SnSi4Ge5 (space group Imm2), +2% biaxial strain in the (001) plane by DFT (r2SCAN) -> first-shell Si bond distance (max.) 2.450 Å, (001) out-of-plane strain -1.452 %
Mo4STe7, sheet by DFT (PBE) (remark: doubtful) -> electron work function 4.5 eV
tetragonal calcium carbide by AM05 -> V/N 16 Å3/atom; vs measured: CaC2 (P-1): volume 16.32 Å³/atom (diffraction)
MgO (space group Fm-3m), +4.5% biaxial strain in the (111) plane by HSE06@PBE -> calculated band gap 5.5 eV; vs measured: unstrained MgO (Fm-3m): band gap 7.8 eV
Sn₂GeSiO₈ (space group I4̄) by rigid-ion Morse (force field) (remark: without LO-TO splitting) -> ω_max(Γ) 884 cm-1
MoN (molybdenum mononitride) (space group P6₃mc) by PET-OMAD-S (machine-learned potential) -> energy relative to the NiAs-type phase 308.3 meV per atom
AlInN₂ (space group P3m1) by DFT (r2SCAN) -> formation energy from the elements -0.7 eV/atom
Ir₃LaGeSi (space group P6/mmm), -1.5% isotropic strain within the (0001) plane by DFT (PBEsol) -> (0001) out-of-plane strain 1.016 %